Computed values

- BiRuSc2O6 in R3, +0.75% isotropic strain within the (0001) plane: PBEsol (remark: doubtful: the smearing may have much effect on the result) net magnetic moment 0.10 μB per atom
- VMgLiO4 in Cmcm: PBE+U volume 11.2 Å³ per atom [observed: volume = 10.80 Å³/atom (293 K, diffraction)]
- galena (lead monosulfide) in Fm-3m, +1.5% isotropic strain within the (001) plane: PBE volume 27.7 Å³ per atom [observed: unstrained PbS (Fm-3m): volume = 26.15 Å³/atom (diffraction)]
- BAl2P2As in Imm2: PBE formation energy -0.36 eV per atom